{"compound": "Ni3AgInBi", "space_group": "P-6m2", "method": "PET-OMat-S (machine-learned potential)", "remark": "without LO-TO splitting", "highest Γ-point phonon frequency [cm⁻¹]": 189}
{"compound": "SrPd5Ga2", "space_group": "Immm", "system": "(100) biaxial strain, ε∥ = +2.4%, ε⊥ = 0", "method": "hybrid DFT (HSE06)", "calculated E_gap [eV]": 0.0}
{"compound": "C2F3N", "space_group": "P21/c", "system": "pressurized to 1.5 GPa", "method": "HSE06+D3(BJ)", "calculated E_gap [eV]": 8.6}
{"compound": "AlGeS3", "space_group": "P-31m", "method": "r2SCAN+D3(BJ)", "electron band mass [m_e]": 0.43}
{"compound": "Hf4MoIr3", "space_group": "I4/mmm", "method": "DFT (r2SCAN)", "bulk elastic modulus [GPa]": 213}
{"compound": "PtCoCu2Al6", "space_group": "P3m1", "method": "DFT (LDA)", "DOS within ~0.2 eV of EF [states/eV per atom]": 0.234}
{"compound": "SrLaCuS3", "space_group": "Cmcm", "system": "+0.8% uniaxial strain along [010]", "method": "DFT (r2SCAN)", "calculated E_gap [eV]": 1.7, "expt.": "unstrained SrLaCuS3 (alloy, Pnma): band gap = 1.86 eV (diffuse reflectance)"}
{"compound": "AuS2Cl", "space_group": "C2221", "system": "uniaxial strain ∥ [100]: -0.5%", "method": "DD-r2SCANH", "calculated Eg (direct) [eV]": 2.031, "median optical transition energy [eV]": 3.586}
{"compound": "Ba4NiAgO8", "space_group": "Cmmm", "system": "uniaxial strain ∥ [100]: +2%", "method": "DFT-PBEsol", "V/N [Å3/atom]": 15}
{"compound": "ScCr2AlO6", "space_group": "R3", "system": "uniaxial strain ∥ [0001]: -0.8%", "method": "MGGAC", "max. atomic spin moment ms [μB]": 2.869}
{"compound": "Sr3Cd2SnGe", "space_group": "C2/c", "method": "GAM", "DOS within ~0.4 eV of EF [states/eV per atom]": 0.627}
{"compound": "WCo7", "space_group": "Fm-3m", "system": "ε_biax = -1% in the (001) plane", "method": "DFT (LDA)", "calculated E_gap [eV]": 0.0}
{"compound": "Nb10Mo", "space_group": "C2/m", "method": "HSEsol", "V/N [Å3/atom]": 17}
{"compound": "KHCl2", "space_group": "R-3m", "method": "HSE06+BSE", "electron–hole binding energy of the lowest direct excitonic state [eV]": 1.437, "E_opt (first bright exciton) [eV]": 5.352, "refractive index n at 589 nm with electron-hole interaction": 1.665}
{"compound": "BaHfN2", "space_group": "P4/nmm", "method": "DFT (r2SCAN)", "remark": "doubtful", "electron band mass [m_e]": 0.32}
{"compound": "GaTaO4", "space_group": "P-421m", "method": "DFT (r2SCAN)", "ΔE relative to the Cmmm configuration [meV/atom]": 2.726}